First-principles data

tetragonal CrB [I41/amd]
functional: r2SCAN
mean atomic volume: 8 A^3/atom
measured: CrB (Cmcm): volume = 8.55 Å³/atom (diffraction)

wurtzite SiC
functional: r2SCANh
mean atomic volume: 10 A^3/atom
measured: volume = 10.34 Å³/atom (diffraction)

PdTl₂As₄Se₈ [C2/c]
functional: r2SCAN+rVV10
theoretical density: 5.91 g/cm³
decomposition energy (negative if stable): 45 meV/atom
cohesion energy: 3.08 eV/atom

La₂OTe₄ [Amm2]
functional: vdW-DF3-opt2
mean atomic volume: 29 A^3/atom